First-principles data

Crystal	Space group	System	Theory	Remark	Result	observed
Ga5Al2PAs6	R3m	-	SevenNet-0 (machine-learned potential)	-	formation energy -0.41 eV atom⁻¹	-
monoclinic indium(II) sulfide (InS)	C2/m	+3% biaxial strain in the (010) plane, other dimensions held	HSE	-	theoretical band-gap energy 1.26 eV	unstrained InS (Pnnm): band gap = 1.9 eV (single crystal, 300 K, optical measurements)
HfTi2TaO8	Pm	-	r²SCAN	-	crystal density 7.075 g/cm3; mean distance to the closest neighbouring atom 1.979 Å; unit-cell edge length a 4.710 Å; lattice constant b 3.078 Å; cell parameter along the c axis 9.442 Å; angle between the a and c axes of the conventional cell 90.61 °	-
Pb3SnTi2O9	Pmm2	+2.4% biaxial strain in the (010) plane	GGA-PBE	-	theoretical band-gap energy 1.87 eV	-
TiNi3GeSi3	Pm	-	revPBE	-	electronic DOS in a window of about ±0.2 eV centered on the Fermi energy 0.539 states/eV per atom	-
tetragonal HfVO$_4$	I$\bar{4}$m2	-3% biaxial strain in the (001) plane	PET-OMat-S (machine-learned potential)	-	E$_{strain}$ 18.73 meV/atom; ⟨σ$_∥$⟩ (tension positive) -7.562 GPa	-
trigonal ordered WS$_{0.25}$Se$_{1.75}$	P3m1	+3.6% uniaxial strain along [1-100]	HSE06@PBE	-	theoretical band-gap energy 1.06 eV	-
rhombohedral NiCu$_4$	R$\bar{3}$m	-	MACE-MPA-0 (machine-learned potential)	without LO-TO splitting	ω$_{max}$(Γ) 247 cm-1	-
monoclinic ordered PbS$_{0.25}$Se$_{0.75}$	Pm	at 6 GPa	rev-vdW-DF2	-	unit-cell edge length a 4.075 Å; lattice constant b 4.352 Å; cell parameter along the c axis 11.29 Å; crystal density 9.104 g/cm3; mean distance to the closest neighbouring atom 2.785 Å; mean bond length between the Pb site and its 3 nearest neighbours 2.916 Å	-
La2Si2O7	P21/m	+1% biaxial strain in the (001) plane	GGA-PBEsol	without LO-TO splitting	ω$_{max}$(Γ) 992 cm-1	-
monoclinic ordered In$_{0.5}$Al$_{0.25}$Ga$_{0.25}$P	Pm	-	PET-OMat-S (machine-learned potential)	-	formation energy -0.36 eV atom⁻¹	-
orthorhombic NaAgH$_2$O$_2$	Pma2	+2.4% biaxial strain in the (010) plane	vdW-DF-cx	doubtful	hole effective mass m$_h$* harmonically averaged over directions 2.470 m_e	-
trigonal ordered AlTe$_{0.5}$Se$_{0.25}$S$_{0.25}$	P3m1	-	optB88-vdW	-	average volume per atom 28.0 A^3/atom	-
gallium(III) antimonide (GaSb)	-	+3% uniaxial strain along [111], other dimensions held	LDA	-	min. optical phonon freq. at Γ (imag. as negative) 213.9 cm-1	-
Cd4S3Se	Cm	at 4 GPa	GGA-PBE	-	average volume per atom 25.3 A^3/atom	-
tetragonal KNaSe	P4/nmm	on the lattice of NaAgSe	GGA-PBEsol	-	hole effective mass m$_h$* harmonically averaged over directions 1.654 m_e; Voigt–Reuss–Hill shear modulus 4.89 GPa; Young's modulus (Voigt–Reuss–Hill average) 14.32 GPa; single-crystal elastic constant C11 79.52 GPa; single-crystal elastic constant C12 60.06 GPa	-
cubic Pb$_2$SnTiO$_6$	Fm$\bar{3}$m	-	LDA	-	hole effective mass m$_h$* harmonically averaged over directions 0.490 m_e	-
nickel (Ni)	-	-	MS2	-	net spin moment 0.77 μ_B/atom	saturation moment per atom = 0.61 μB (fcc, 0 K)
hexagonal MnFeGe	P6$_3$/mmc	-	MACE-MPA-0 (machine-learned potential)	-	average volume per atom 12.5 A^3/atom	-
Pt2Al3	P-3m1	-0.8% biaxial strain in the (0001) plane	MEAM (force field)	-	E$_{strain}$ 2.158 meV/atom; ⟨σ$_∥$⟩ (tension positive) -2.683 GPa	-
L10 PdPt	P4/mmm	-	GGA-PBEsol	-	electronic DOS in a window of about ±0.2 eV centered on the Fermi energy 1.787 states/eV per atom; Fermi-surface average of v$_F$ 3.437 10⁵ m/s; Voigt–Reuss–Hill shear modulus 70.82 GPa; Young's modulus (Voigt–Reuss–Hill average) 194.1 GPa; single-crystal elastic constant C11 370.1 GPa; single-crystal elastic constant C12 166.5 GPa	-
tetragonal PbSnSeTe	P4/mmm	-1.5% uniaxial strain along [100]	AM05	-	average volume per atom 30.1 A^3/atom	-
FeCoCu	P3m1	-	GGA-PBEsol	-	electronic DOS in a window of about ±0.2 eV centered on the Fermi energy 1.059 states/eV per atom; Fermi-surface average of v$_F$ 2.671 10⁵ m/s; largest single-site spin moment (m$_{max}$) 2.023 μB	-
In5PAs4	Cm	-	r²SCAN	doubtful: the gap is so narrow that the bands may be inverted	electron effective mass m* 0.02 m_e	-
mackinawite (ferrous sulfide)	P4/nmm	-	rVV10	-	electronic DOS in a window of about ±0.2 eV centered on the Fermi energy 0.550 states/eV per atom; Fermi-surface average of v$_F$ 2.976 10⁵ m/s	-
trigonal Fe$_2$PdMn	P3m1	+2% biaxial strain in the (0001) plane, other dimensions held	GGA-PBEsol	not the ground state; doubtful	theoretical band-gap energy 0.00 eV	-
rhombohedral ScIn$_3$O$_6$	R3	-	PET-OMat-S (machine-learned potential)	-	average volume per atom 13.0 A^3/atom	-
germanium (Ge)	-	-	rev-vdW-DF2	-	crystal density 5.143 g/cm3; mean distance to the closest neighbouring atom 2.479 Å; unit-cell edge length a 5.725 Å; mean bond length between the Ge site and its 3 nearest neighbours 2.479 Å	density = 5.323 g/cm³ (at STP), a = 5.658 Å (diamond cubic, high purity)
SnSiO4	I-4	-	PBE+D3	doubtful: it includes the strain energy of another functional's geometry	formation energy -2.02 eV atom⁻¹	-
ordered Bi$_2$Se$_{0.5}$Te$_{2.5}$	-	freestanding sheet, +2.4% uniaxial strain in its plane, at right angles to a shortest lattice vector	GGA-PBEsol	-	unit-cell edge length a 4.279 Å; lattice constant b 7.631 Å; mean distance to the closest neighbouring atom 3.062 Å; height difference Δz between the highest and lowest atoms 7.423 Å; shortest center-to-vertex distance in the Te coordination polyhedron 3.036 Å; first-shell Te bond distance (max.) 3.203 Å	-
tetragonal Ba$_2$TaRuO$_6$	P4/mmm	-	r²SCAN	-	unit-cell edge length a 4.070 Å; cell parameter along the c axis 8.112 Å; crystal density 8.066 g/cm3; mean distance to the closest neighbouring atom 2.156 Å; shortest center-to-vertex distance in the Ta coordination polyhedron 1.957 Å; first-shell Ta bond distance (max.) 2.035 Å	-
TaMoSe$_4$	-	freestanding sheet, +3% uniaxial strain in its plane, at right angles to a shortest lattice vector	GGA-PBE	-	min. optical phonon freq. at Γ (imag. as negative) 87.72 cm-1	-